* β-N4Si3: DFT-LDA calculated VBM–CBM gap 4.14 eV; vs lab value: N4Si3 (amorphous): band gap = 5.0 eV (approximate value)
* SSeW (space group R3m), sheet, layer number N = 1: PBE+D3(BJ) calculated VBM–CBM gap 1.79 eV; vs lab value: SSeW (R3m): optical gap = 1.77 eV (film, 1 layer, 295 K, micro-photoluminescence peak)
* hexagonal Na3Sb (space group P63/mmc), (0001) surface, 9.5 Å film: hybrid DFT (HSE06) calculated VBM–CBM gap 1.16 eV; vs lab value: bulk Na3Sb (α, P63/mmc): band gap = 1.1 eV
* Pb2ZrTiO6 (space group Amm2), (010) surface, 8.0 Å film: DFT (PBE) calculated VBM–CBM gap 2.56 eV